Within HSE06, CuLiO in I4/mmm is found to have a calculated smallest direct gap of 2.99 eV.
Within HSE06, Tl3SbS3 in R3m is found to have a calculated smallest direct gap of 2.26 eV, a calculated band gap in the presence of spin-orbit coupling of 1.97 eV, a crystallographic density Dx of 6.55 g/cm^3 and an E_hull (compound itself excluded from the hull) of -4 meV per atom. In experiments on it, the band gap is 1.78 eV (optical spectroscopy).
Within HSE06, TiO(SO4) in C2/c is found to have a calculated smallest direct gap of 4.31 eV.
Cs2O9Te4 in I-42d was studied in HSE06, where its calculated smallest direct gap equals 3.91 eV, its crystallographic density Dx equals 5.02 g/cm^3 and its E_hull (compound itself excluded from the hull) equals -27 meV per atom.